First-principles data

- orthorhombic CdCl$_{2}$ (space group Pnnm), lattice fixed to that of CaCl$_{2}$: HSE06@PBE calculated direct band gap 3.526 eV; vs experiment: unstrained CdCl2 (R-3m): band gap 6.4 eV (single crystal, near-normal-incidence reflectance)
- dolomite (CaMgC$_{2}$O$_{6}$): DFT-PBE calculated direct band gap 5.509 eV
- alpha-quartz SiO$_{2}$: LAK calculated direct band gap 6.826 eV; vs experiment: SiO2 (P42/mnm): optical gap 8.75 eV (single crystal, 290 K, optical absorption threshold)
- zinc-blende AlP (space group F-43m), -1.6% biaxial strain in the (110) plane: WC calculated direct band gap 3.150 eV; vs experiment: unstrained AlP (F-43m): smallest direct gap 3.6 eV (298 K, at zone centre)
- rock-salt SrTe (space group Fm-3m), +2.4% biaxial strain in the (111) plane: WC calculated direct band gap 2.268 eV; vs experiment: unstrained SrTe (Fm-3m): smallest direct gap 3.6 eV (optical spectroscopy)
- SnGeSi4 (space group I-4m2), +1.5% biaxial strain in the (001) plane: TASK calculated direct band gap 0.587 eV
- tetragonal HgAl$_{2}$Se$_{4}$ (space group I$\bar{4}$), lattice fixed to that of HgAl$_{2}$S$_{4}$: HSE06@PBE calculated direct band gap 2.587 eV
- Mg3NF3 (space group Pm-3m), +2.4% biaxial strain in the (111) plane: GW (G0W0 from PBE) calculated direct band gap 5.960 eV
- cubic InP (space group F$\bar{4}$3m), uniaxial strain ∥ [111]: -2.4%: GW (G0W0 from PBE) calculated direct band gap 1.095 eV; vs experiment: unstrained InP (zincblende, F-43m): band gap 1.34 eV (300 K, direct)
- monoclinic ZrO2 (space group P21/c), at 6 GPa: HSE06@PBE calculated direct band gap 5.948 eV; vs experiment: ZrO2 (monoclinic, P21/c) at ambient pressure: smallest direct gap 5.3 eV (electron energy loss spectroscopy)
- rhombohedral ScAlN$_{2}$ (space group R3m), uniaxial strain ∥ [1$\bar{1}$00]: +1%: WC calculated direct band gap 3.083 eV
- hexagonal diamond Si (space group P6$_{3}$/mmc): PW91 calculated direct band gap 1.107 eV; vs experiment: Si (Fd-3m): smallest direct gap 3.37 eV (298 K)
- cubic C (space group Fd$\bar{3}$m), +2% biaxial (001) strain at constant perpendicular cell length: DFT-PBEsol calculated direct band gap 5.108 eV; vs experiment: unstrained C (diamond, Fd-3m): smallest direct gap 7.3 eV
- tetragonal RbCaSb (space group P4/nmm): DFT-HSE06 calculated direct band gap 2.404 eV
- rocksalt BaS (space group Fm$\bar{3}$m), -2.4% biaxial (110) strain at constant perpendicular cell length: GW (G0W0 from PBE) calculated direct band gap 3.328 eV; vs experiment: unstrained BaS (NaCl structure, Fm-3m): smallest direct gap 3.94 eV (2 K, at X)
- cubic Rb$_{2}$PbCl$_{6}$ (space group Fm$\bar{3}$m): GW (G0W0 from PBE) calculated direct band gap 2.871 eV